DFT-LDA gives PbHfO3 (Amm2) (on the lattice of PbTiO3) a calculated smallest direct gap of 2.549 eV. In experiments on unstrained PbHfO3 (perovskite, Pbam), the band gap is 3.4 eV (optical measurement).